Formula, Space group, Theory, Average volume per atom [Å³/atom], lab value
Y2NBrCl, P3m1, r2SCAN+rVV10, 21, -
Ba4Pt3Ge, Pmm2, r2SCAN meta-GGA, 31, -
ZnRb2Ge, Cmcm, r2SCAN meta-GGA, 35, -
FeMoAs, Pnma, r2SCAN meta-GGA, 14, -
TaMnSe4, C2/m, r2SCAN+rVV10, 22, -
PaLaGe2O8, I-4m2, r2SCAN meta-GGA, 14, -
V3SnAg2S6, P-62m, r2SCAN meta-GGA, 18, -
Al2Y6ON, Fm-3m, r2SCAN meta-GGA, 21, -
Y6Te5Se, C2/m, r2SCAN+rVV10, 28, -
C7H10N6O8S, P-1, r2SCAN+rVV10, 9, -
Sr3SnH2, Cmcm, r2SCAN+rVV10, 27, -
Al2Gd6GeS14, P3, r2SCAN meta-GGA, 22, -
Al4Ga3Ti2, C2/m, r2SCAN meta-GGA, 16, -
Sn2GaIn2, C2/m, r2SCAN meta-GGA, 25, -
Sn3CaI8, R-3m, r2SCAN+rVV10, 41, -
Ir3Rh4Mg, C2/m, r2SCAN meta-GGA, 14, -
LiFePt6, Fm-3m, r2SCAN meta-GGA, 14, -
Zn2Cu4La, I4/mmm, r2SCAN meta-GGA, 15, -
In2Zn2Ag4Mg3, P-3m1, r2SCAN meta-GGA, 19, -
IrMn2N, P-6m2, r2SCAN meta-GGA, 11, -
GaPt2Mg8, C2/m, r2SCAN meta-GGA, 19, -
Mn3O5F, P-1, r2SCAN+U, 10, -
C3H10N10O, P-1, r2SCAN+rVV10, 8, volume = 9.24 Å³/atom (diffraction)
GaAgTl2F6, Fm-3m, r2SCAN meta-GGA, 16, -